Calculated properties

Compound; Space group; Case; Method; Remark; Result; measured
eulytite-type Bi₄Ge₃O₁₂; -; -; SCAN; -; "elastic stiffness constant C33 125 GPa; elastic stiffness constant C44 43.8 GPa; elastic stiffness constant C66 43.8 GPa"; C44 = 43.6 GPa (single crystal, 298 K)
beta-FeSe; P4/nmm; -; r2SCAN+rVV10; -; cohesive energy 4.20 eV/atom; cohesive energy = 707 kJ/mol (heats of formation)
Cs₂Ge₃MgSe₈; P2₁2₁2₁; -; DFT (PBEsol); -; formation energy -0.70 eV/atom; -
inverse spinel Fe₂NiO₄; Imma; -; HSE06+D3; D3 may have made this false; "polycrystalline shear modulus G 78.6 GPa; isotropic Young's modulus 210 GPa; Poisson's ratio (polycrystalline average) 0.335"; Fe2NiO4 (Fd-3m): shear modulus = 73.4 GPa (polycrystal, 298 K), Young's modulus = 180 GPa, Poisson's ratio = 0.327 (polycrystal, 298 K)
C₂LuNi; Amm2; -; r2SCAN+rVV10; -; cohesive energy 6.67 eV/atom; -
smithsonite (CO₃Zn); -; -; revPBE; -; formation energy -1.27 eV/atom; formation enthalpy = -810.7 kJ/mol (298 K)
KTP-type O₅PTiTl; -; -; PBE0; -; electronic part of the relative permittivity (εel) 3.84; -
Ag₂GeS₃; Cmc2₁; -; r2SCAN meta-GGA; -; computed Eg (direct) 1.06 eV; smallest direct gap = 2.13 eV (powder, UV-vis diffuse reflectance)
V2GeC; P63/mmc; -; r2SCAN+D3; without LO-TO splitting; maximum zone-center phonon frequency (no LO-TO splitting) 676 cm^-1; -
In₂Li₂S₆Si; Cc; -; DFT (PBEsol); -; "cell parameter a 12.046 Å; cell length b 7.002 Å; lattice constant c 12.034 Å; lattice angle β 110.29 deg"; a = 12.074, b = 7.022, c = 12.08 Å (single crystal, 296 K, single-crystal diffraction, on the paper's own axes)
CeCoIn₅; P4/mmm; -; r2SCAN+rVV10; -; formation energy -0.33 eV/atom; -
CuGd₂O₄; I4/mmm; -; r2SCAN+D3; -; formation energy -2.91 eV/atom; -
BaF₄Mg; Cmc2₁; -; HSEsol; -; electronic part of the relative permittivity (εel) 2.20; -
BiCu₃S₃; P2₁2₁2₁; -; RPBE; the highest of several in any direction; νLO(Γ) 311 cm^-1; -
pyrochlore La₂O₇Zr₂; -; -; r2SCAN+D4; -; "polycrystalline shear modulus G 90.5 GPa; isotropic Young's modulus 231 GPa; Poisson's ratio (polycrystalline average) 0.276; elastic stiffness constant C11 284 GPa; elastic stiffness constant C12 115 GPa; elastic stiffness constant C13 115 GPa"; shear modulus = 94.2 GPa (pyrochlore, ceramic, 298 K, fully dense value, ultrasonic pulse-echo), Young's modulus = 236.2 GPa (polycrystal, 95.5% dense, pulse-echo), Poisson's ratio = 0.268 (pyrochlore, 298 K, ultrasonic pulse-echo)
type-a CuF₃K; -; -; rev-vdW-DF2; -; atomic volume 13.4 Å^3/atom; volume = 13.48 Å³/atom (diffraction)
La₂MgO₆Ti; P2₁/c; -; r2SCAN meta-GGA; -; atomic volume 12.2 Å^3/atom; volume = 12.10 Å³/atom (diffraction)
cubic B₆Si; -; -; DFT-LDA; from a calculation that gave no moduli; "elastic stiffness constant C11 434 GPa; elastic stiffness constant C12 25.4 GPa; elastic stiffness constant C13 25.4 GPa; elastic stiffness constant C33 434 GPa; elastic stiffness constant C44 -11.6 GPa; elastic stiffness constant C66 -11.6 GPa"; -
Br₉Rb₃Sb₂; P-3m1; cell and ions relaxed in r2SCAN+rVV10; an optimally tuned hybrid with spin-orbit coupling; -; computed Eg (direct) 3.02 eV; optical gap = 2.48 eV
cubic SeZn; -; -; B3LYP; -; "polycrystalline shear modulus G 29.3 GPa; isotropic Young's modulus 74.9 GPa; Poisson's ratio (polycrystalline average) 0.277; elastic stiffness constant C11 81.1 GPa; elastic stiffness constant C12 43.3 GPa; elastic stiffness constant C13 43.3 GPa"; shear modulus = 29.1 GPa, Young's modulus = 67.2 GPa (polycrystal, 298 K, chemical vapour deposited), Poisson's ratio = 0.28 (zinc blende), C11 = 85.9 GPa (zinc blende), C12 = 50.6 GPa (298 K)
GaHfPd₂; Fm-3m; -; B3LYP; -; net magnetic moment μ 0.00 μB per atom; -
cattierite (CoS₂); -; -; B3LYP, Reuss's bound, as under hydrostatic pressure; -; bulk modulus 44 GPa; bulk modulus = 118.3 GPa (cattierite, single crystal, isothermal, linear P-V fit to 3.6 GPa, static compression)
CsErSe₃Zn; Cmcm; -; DFT (PBE); -; "cell parameter a 4.156 Å; cell length b 16.272 Å; lattice constant c 10.934 Å"; a = 4.117, b = 15.816, c = 10.857 Å (153 K, diffraction, on the paper's own axes)
BaIrO₃; Pm-3m; -; revPBE+D3; -; net magnetic moment μ 0.00 μB per atom; BaIrO3 (9R, C2/m): saturation moment per atom = 0.006 μB (single crystal, weak ferromagnetism, approximate, below Tc)